HSE06 hybrid DFT run on monoclinic Li3BN2 in P2_1/c finished: theoretical electronic band gap = 4.7 eV
a fit to the RPA's screening (on r²SCAN's bands) run on trigonal HfSeS in P3m1 finished: screening parameter μ = 1.27 Å⁻¹
r²SCAN+rVV10 run on orthorhombic Ba3Sb2O in Pbam finished: formation enthalpy = -1.8 eV atom⁻¹
r2SCAN meta-GGA run on monoclinic BaGd2Si3O10 in P2_1/m finished: volume per atom = 14 A^3/atom; vs expt.: volume 13.84 Å³/atom (diffraction)
r2SCAN meta-GGA run on Pt7CdGe2 in I4/mmm finished: density ρ = 16.48 g/cc, energy above the convex hull of competing phases = -13 meV per atom, atomisation energy per atom = 5.23 eV atom⁻¹, DOS at the Fermi level = 0.39 per eV per atom
r²SCAN+U+rVV10 run on orthorhombic Ti3VO8(101) surface in C222 finished: surface energy per unit area = 0.9 J/m2
r2SCAN meta-GGA run on orthorhombic Sr2Pt10H in Cmm2 finished: formation enthalpy = -0.5 eV atom⁻¹
HSE06 hybrid DFT run on sulvanite-type Cu3TaS4 in P-43m finished: theoretical electronic band gap = 2.9 eV; vs expt.: band gap 2.75 eV (sulvanite)
r2SCAN meta-GGA run on hexagonal Zr5Sn3Se in P6_3/mcm finished: bulk modulus K = 117 GPa
r2SCAN meta-GGA run on hexagonal CaZrNi2As2 in P6_3/mmc finished: bulk modulus K = 109 GPa
r²SCAN+U run on BaCa3Ti4O12 in P4/mmm finished: formation enthalpy = -3.4 eV atom⁻¹
HSE06+D3 run on Te2O3F2 in P-1 finished: formation enthalpy = -1.4 eV atom⁻¹
the study of a defect (r²SCAN, against HSE06's band edges) run on tetragonal CuHg2AlS4 in I-4, Be at an interstitial site finished: ΔHf of the defect at EF = E_VBM + Eg/2 in its most favorable growth limit = 1.57 eV, interstitial formation energy at mid-gap (elemental reference) = -0.39 eV
r²SCAN+rVV10 run on orthorhombic InWO4 in Cmmm (remark: the magnetic order is undecided) finished: total magnetic moment per atom = 0.2 μ_B/atom
r2SCAN meta-GGA run on C49 TiSi2 in Cmcm finished: formation enthalpy = -0.5 eV atom⁻¹; vs expt.: TiSi2 (Fddd): formation enthalpy -160 kJ/mol (mass spectrometry)
r²SCAN+rVV10 run on AgCu16Mg8Ge7Te32 in I-42m finished: volume per atom = 28 A^3/atom
r²SCAN+U run on monoclinic La15YCu16O48 in Cm finished: density ρ = 7.12 g/cc, energy above the convex hull of competing phases = 23 meV per atom
HISS run on stannite-type Cu2ZnGeS4 finished: theoretical Eg (HISS) = 2.16 eV, theoretical excess of the smallest direct bandgap over the fundamental bandgap at the HISS level = 0.00 eV; vs expt.: band gap 2.25 eV (stannite, 300 K, direct)
r²SCAN+U run on momoiite (Mn3V2Si3O12) finished: theoretical minimum vertical gap between the valence and conduction bands = 1.35 eV
r²SCAN+rVV10 run on monoclinic Ba6AgIn3 in P2_1/m finished: bulk modulus K = 20 GPa
r²SCAN+rVV10 run on monoclinic Hg8Cd24AlTe32 in Cm, spin-paired calculation finished: formation enthalpy = -0.4 eV atom⁻¹
r2SCAN meta-GGA run on YIr2O6 in P-31m finished: total magnetic moment per atom = 0.0 μ_B/atom
r2SCAN meta-GGA run on orthorhombic Cd3TeSe2 in Imm2 finished: volume per atom = 31 A^3/atom
RPBE run on rutile RhO2(110) surface finished: energy of adsorption of OOH (GGA-RPBE) = 3.76 eV